Simulation summary

ZnNiMg (Imma, No. 74) by PET-OMat-S (machine-learned potential) (remark: without LO-TO splitting) => highest optical phonon frequency at Γ 314 1/cm
Zn2SiO4 (zinc silicate) (I-42m, No. 121), external pressure of 12 GPa by PBEsol+D3(BJ) => calculated VBM–CBM gap 2.92 eV; vs experimental value: Zn2SiO4 (willemite, R-3) at ambient pressure: band gap 5.4 eV
ZrMgN2 (R-3m, No. 166) by DFT (PBEsol) => K0 189 GPa
Mo5NbZr2 (C2/m, No. 12), at the lattice parameters of Ti2NbMo5 by DFT (r2SCAN) => room-temperature resistivity 8.6 micro-ohm cm
NiCo3 (Pm-3m, No. 221) by DFT (LDA) => volume 10.0 Å³ per atom
GaAlAs2 (Pmm2) by DFT (PBEsol) => volume 22.8 Å³ per atom
B1 aluminum nitride, uniaxially strained by +1.6% along [111] by PBE0 => calculated Eg (direct) 7.706 eV; vs experimental value: AlN (F-43m): smallest direct gap 5.93 eV (film, spectroscopic ellipsometry)
RuTa2Ti (Immm, No. 71) by AM05 => enthalpy of formation -0.31 eV per atom
RbCs2PF6 (Fm-3m, No. 225) by hybrid DFT (HSE06) => calculated VBM–CBM gap 5.15 eV
Ti3Sc (Cmcm, No. 63) by mBEEF => calculated VBM–CBM gap 0.00 eV
SnIn2STe2 (P3m1, No. 156) by HISS => volume 29.2 Å³ per atom
AgCuGeSeTe2 (P21, No. 4) by r2SCANh => calculated VBM–CBM gap 0.58 eV
Mo3S5Te (Cm) by r2SCAN+D3(BJ) => enthalpy of formation -0.93 eV per atom
GaYTe2 (Amm2, No. 38) by PET-MAD-S 1.6 (machine-learned potential) => GH 28.90 GPa, Hill Young's modulus EH 72.35 GPa, Voigt-Reuss-Hill Poisson ratio ν_VRH 0.252, aggregate compressional wave velocity VP 3.722 km s⁻¹, polycrystalline shear wave velocity 2.144 km s⁻¹, ΘD (elastic) 235.3 K
Sn2InNi3 (P6/mmm, No. 191), biaxially strained by -1.5% in the (0001) plane by DFT (r2SCAN) (remark: without LO-TO splitting) => highest optical phonon frequency at Γ 266 1/cm
Al4GaN2Sb3 (I-4m2, No. 119) by DFT (LDA) => enthalpy of formation -0.28 eV per atom
MnEuSbF (Pmmn, No. 59), external pressure of 3 GPa by DFT (PBEsol) => largest on-site spin moment 6.635 μ_B
Sn2Sb2Te2Se3 (Cm, No. 8) by LAK => calculated VBM–CBM gap 0.00 eV
ordered Ba0.5Sr0.5O2 (Pmmm, No. 47), superlattice with 1/1 periodicity by r2SCAN+D3(BJ)-ATM => εs 10.8
CaO2 (calcium peroxide) (C2/c, No. 15), biaxially strained by -3% in the (001) plane by r2SCANh => calculated Eg (direct) 4.686 eV
La2Y2O4TeSe (Amm2), -2% biaxial strain in the (001) plane by DFT (PBEsol) => strain energy 9.668 meV/atom, mean in-plane stress σ∥ (positive = tensile) -4.115 GPa
InSrK2 (P4/mmm, No. 123) by hybrid DFT (HSE06) => volume 51.3 Å³ per atom
ordered Sc0.5In0.5N (P-4m2, No. 115) by rSCAN => volume 15.0 Å³ per atom
LaYCu2Si2 (P-3m1) by DFT (PBEsol) (remark: without LO-TO splitting) => highest optical phonon frequency at Γ 319 1/cm